DFT (r2SCAN) run on La2CuNiO5 [P4/mmm] finished: net moment = 0.00 μB per atom
r2SCAN+U run on Ag2FeF6 [P42/m] finished: computed band gap = 0.09 eV
PBE+U run on cuprous chromite delafossite finished: largest atomic moment = 2.51 μB, magnetisation = 0.00 T, lead of parallel spins over the best other order = -1 meV per magnetic atom [experiment: ordered moment 2.8 μB (single crystal, for Cr, 5 K, neutron diffraction)]
DFT (PBE) run on Cr3Fe2Sn3 [P63/mmc] finished: energy of formation = 0.21 eV per atom